Calculated properties

We ran r2SCAN+rVV10 on Sr3SnI2 (Immm) and found that its calculated band gap is 0.11 eV.

When Lu3CuSiS7 (P63) is calculated with an optimally tuned hybrid with spin-orbit coupling, the calculated band gap is 3.46 eV.

We ran r2SCAN on VFeSn (F-43m) and found that its calculated band gap is 0.00 eV.

When Li6Ba8Zn2NF23 (I4/mmm) is calculated with r2SCAN, the calculated band gap is 3.38 eV.

We ran HSE06 on Hg2CdTe2Se (Cmc21) and found that its calculated band gap is 0.48 eV.

We ran HSE06 on Sr8Bi3SbTe2 (Pm) and found that its calculated band gap is 0.72 eV.

When DyOF (dysprosium oxyfluoride) (F-43m) is calculated with r2SCAN (remark: 4f levels left out), the calculated band gap is 6.36 eV.

When CuBeAlO3 (R-3m) is calculated with DD-r2SCANH with spin-orbit coupling, the calculated band gap is 4.36 eV.

We ran r2SCAN on ScHfO3(OH) (P2_1/c) and found that its calculated band gap is 4.35 eV.

When Ni7O8 (Cmmm) is calculated with HSE06, the calculated band gap is 2.15 eV.

When Ag7ZnGa7MoTe4S12 (P1) is calculated with HSE06, the calculated band gap is 1.44 eV.

When Heusler Ru2TaAl is calculated with HSE06, the calculated band gap is 0.44 eV.

When Mg2RhAgSb2 (P-4m2) is calculated with HSE06, the calculated band gap is 0.00 eV.

When Sr2CoNbO6 (Fm-3m) is calculated with r2SCAN+U, the calculated band gap is 2.46 eV.

When P4S10 (phosphorus pentasulfide) (P-1) is calculated with r2SCAN+D4, the calculated band gap is 2.72 eV.

When Sr7Ir4O15 (R32) is calculated with HSE06, the calculated band gap is 1.10 eV.

When La3Ga3Mo2O12 (P1) is calculated with r2SCAN, the calculated band gap is 1.73 eV.

We ran HSE06 on Mg3NF3 (Pm-3m) and found that its calculated band gap is 5.41 eV.

When Bi3Al3W2Se13 (P312) is calculated with HSE06+D3, the calculated band gap is 1.18 eV.

We ran HSE06 on Ca2ScGaO5 (Pnma) and found that its calculated band gap is 4.50 eV.

When ZnAlTaO5 (Cc) is calculated with DD-r2SCANH with spin-orbit coupling, the calculated band gap is 6.39 eV.

We ran r2SCAN on Rb3Ba10Cu2Nb15O50 (P2/m) and found that its calculated band gap is 0.61 eV.

As measured, AgSbTe2 (alloy, Fm-3m) has a band gap of 0.38 eV (infrared diffuse reflectance edge). When L10 silver antimony telluride is calculated with HSE06, the calculated band gap is 0.00 eV.

Experimentally, MgTe (phase not stated) has a band gap of 3.6 eV. When MgTe (magnesium telluride) (Pa-3) is calculated with HSE06, the calculated band gap is 2.31 eV.